Computed values

| crystal | system | method | calculated E_gap [eV] | measured |
|---|---|---|---|---|
| ReB2-type RuB2 | +1% uniaxial strain along [0001] | LDA | 0.00 | unstrained RuB2 (orthorhombic layered, puckered boron honeycomb, Pmmn): band gap = 0 eV (metallic, no gap) |